First-principles data

Within r2SCAN meta-GGA, Ga<sub>In</sub> (6-fold site) in tetragonal In3 S4 [I4<sub>1</sub>/amd] (1 out of 12) is found to have a substitution energy of 0.3 eV.
Within GGA-PBEsol, Si<sub>Pt</sub> (4-fold site) in monoclinic Ge3 Ni1 Pd3 Pt2 [Pm] (1 out of 8) is found to have a density of states within about 0.4 eV of the Fermi level of 0.270 states/eV per atom.
Within GGA-PBEsol, a (001)-cut slab of Al1 Ir1 Mo1 (~11 Å slab cut parallel to {10-10} of the hexagonal parent structure, with Ru occupying the outermost Al sites) is found to have a work function of 5.0 eV.
monoclinic As1 Ru1 Se1(001) [P2<sub>1</sub>] (8.5-Å-thick slab) was studied in r2SCAN meta-GGA, where its mean distance to the nearest neighbour equals 2.376 Å, its distance between the film's outermost nuclei equals 6.684 Å and its shortest distance between two atoms equals 2.323 Å.
Within HSE06 hybrid DFT, neutral Al<sub>Rh</sub> (site 1 of 2) in orthorhombic Al4 Cu1 Rh3 [Pmmm] (relative to the pure elements, supercell of 32 atoms) (remark: doubtful: it includes the strain energy of another functional's geometry) is found to have a formation energy of 3.0 eV.
Within GGA-PBEsol, cubic Hf1 Ta1 [Pm-3m] is found to have a density of states within about 0.4 eV of the Fermi level of 1.637 states/eV per atom and an energy of mixing from Ta and Hf in the Im-3m structure of 106.9 meV/atom.
Within HISS+SOC, the (100) surface of ZrTiZnGa [I-4m2] (6.2 Å film) is found to have a calculated band gap of 0.0 eV.
Within HSE06+D3(BJ), neutral Va<sub>Se</sub> (site 1 of 4) in monoclinic Hf3 S4 Se4 Ta1 [Cm] (relative to the pure elements, supercell of 24 atoms) (remark: doubtful: it includes the strain energy of another functional's geometry) is found to have a formation energy of 4.3 eV.
tetragonal Al1 Co2 Ir1(110) [P4/mmm] (3.7-Å-thick slab) was studied in GGA-PBEsol, where its density of states within about 0.2 eV of the Fermi level equals 1.267 states/eV per atom, its spin polarisation near the Fermi level equals -40.21 % and its largest spin moment on one atom equals 1.159 μB.
orthorhombic Hf3 N1 Zr6(110) [Cmc2<sub>1</sub>] (8.3-Å-thick slab) was studied in SevenNet-0 (machine-learned potential), where its surface energy equals 1.2 J/m².
Within GGA-PBEsol, orthorhombic Ag2 F7 K3 [Ccce] is found to have a lattice constant a of 6.112 Å, a lattice constant b of 21.56 Å and a lattice constant c of 6.114 Å. As measured, it has a = 6.34, b = 20.812, c = 6.213 Å (293 K, diffraction, on the paper's own axes).
Within r2SCAN+rVV10, hexagonal In1 Ni1 Y1(10-10) [P-62m] (12.7-Å-thick slab) is found to have a surface energy of 1.7 J/m².
Within r2SCAN+rVV10, HfSnSSe3 [Pm] is found to have a density of states within about 0.2 eV of the Fermi level of 0.143 states/eV per atom.
Hf<sub>Lu</sub> in orthorhombic Lu2 O7 Ta1 Y1 [Cmcm] (1 out of 8) was studied in r2SCAN+D3(BJ)-ATM, where its net spin moment of the cell equals 1 μB and its largest spin moment on one atom equals 0.154 μB.
tetragonal Cu2 Fe1 Pt1(110) [P4mm] (7.6-Å-thick slab) was studied in DFT-LDA, where its magnetic moment equals 0.8 μB per atom.
monoclinic Hg3 Se2 Te1(010) [Cc] (6.7-Å-thick slab) was studied in GGA-PBEsol, where its surface energy equals 0.2 J/m².